crystal, symmetry, system, theory, remark, result, experiment
w-aluminum nitride, -, "-2.4% (10-10) biaxial strain, out-of-plane dimension fixed", WC, -, me* 0.31 m₀, -
W2HfSnSe8, "C2/m, no. 12", -, DFT (PBEsol), -, ΔEf -0.53 eV per atom, -
Lu2F3Cl3, "P-6m2, no. 187", -, BLYP, doubtful, hole eff. mass (directional harmonic avg.) 0.994 m₀, -
Al3O4, "Imma, no. 74", pressure: 3 GPa, r2SCAN meta-GGA, -, density of states within about 0.4 eV of the Fermi energy 0.174 states/eV per atom, -
Cr3P, "I-4, no. 82", under biaxial strain of +0.5% in the (001) plane, MACE-MPA-0 (machine-learned potential), doubtful, volume per atom 11.3 Å³ per atom, -
BaSrZrSnO6, Pmmm, -, MACE-MPA-0 (machine-learned potential), without LO-TO splitting, maximum zone-center phonon frequency (no LO-TO splitting) 718 cm^-1, -
InGaSeTe, R3m, -, DFT-LDA, -, GH 14.46 GPa; VRH Young's modulus 37.03 GPa; elastic constant C11 70.62 GPa; elastic constant C12 20.66 GPa; elastic constant C13 14.68 GPa; elastic constant C33 32.37 GPa, -
2H delafossite copper indium oxide, -, -, DFT-LDA, -, calculated band-gap energy 0.52 eV, -
zinc-blende gallium phosphide, -, -, PBE0@PBE, -, calculated band-gap energy 2.87 eV, "band gap 2.26 eV (zinc blende, indirect)"
TiCrB3, "Cmcm, no. 63", -, SevenNet-0 (machine-learned potential), -, compression modulus 226 GPa, -
HfSeTe, -, "sheet, on the lattice of MoSeTe", DFT (PBEsol), -, electron work function 4.45 eV, -
ahrensite (iron orthosilicate), -, keeping the Pd2SiO4 lattice, WC, -, density of states within about 0.4 eV of the Fermi energy 0.464 states/eV per atom; spin polarization ratio near the Fermi energy -99.98 %; largest local spin magnetic moment μ_spin 3.524 Bohr magnetons, "unstrained Fe2SiO4 (fayalite, Pnma): ordered moment 3.88 μB (for Fe, 10 K, M1 site, canted, neutron diffraction)"
TaSi3C4, "P3m1, no. 156", uniaxial [0001] strain of +0.8%, PET-MAD-S 1.6 (machine-learned potential), -, volume per atom 11.3 Å³ per atom, -
RuCuAl4, I422, +0.5% uniaxial strain along [110], optB88-vdW, -, calculated band-gap energy 0.00 eV, -
Mo2Pt3Pd, "Pmm2, no. 25", under biaxial strain of +1% in the (001) plane, EAM (force field), -, volume per atom 15.6 Å³ per atom, -
Cs4AgF5, "C2/m, no. 12", -, HSE06@PBE, -, "calculated direct gap Eg,dir 5.227 eV", -
D023 ZrAl3, I4/mmm, at 5 GPa, EAM (force field), -, volume per atom 17.4 Å³ per atom, ZrAl3 (I4/mmm) at ambient pressure: volume 17.26 Å³/atom (diffraction)
Al4As3Sb, "Pmm2, no. 25", -, DFT (PBE), -, lowest optical-branch frequency at the BZ center (negative for an imaginary mode) 69.47 cm^-1, -
RuNiCu, P3m1, -, SevenNet-0 (machine-learned potential), -, GH 48.04 GPa; VRH Young's modulus 131.2 GPa; elastic constant C11 239.5 GPa; elastic constant C12 152.4 GPa; elastic constant C13 100.2 GPa; elastic constant C33 281.2 GPa, -
TiHf, "Pmm2, no. 25", uniaxial [100] strain of -1%, DFT (PBEsol), -, lattice parameter a 2.956 Å; unit-cell parameter b 4.721 Å; length of lattice vector c 8.172 Å; crystallographic density Dx 9.889 g/cc; average distance from each atom to its closest neighbor 2.785 Å; min. Hf–1NN distance 2.745 Å, -
Al2PAs, "P3m1, no. 156", -, HSE06@PBE, -, calculated band-gap energy 2.40 eV, -
B1 zirconium nitride, -, -, DFT-LDA, -, density of states within about 0.2 eV of the Fermi energy 0.314 states/eV per atom; average Fermi velocity 10.72 10⁵ m/s, -
GeSi3, "Cm, no. 8", uniaxial [100] strain of +1%, DFT (PBEsol), -, volume per atom 20.9 Å³ per atom, -
W2S3Se, "P3m1, no. 156", -, GFN1-xTB (tight binding), -, GH 38.50 GPa; VRH Young's modulus 95.59 GPa; elastic constant C11 200.2 GPa; elastic constant C12 34.04 GPa; elastic constant C13 13.96 GPa, -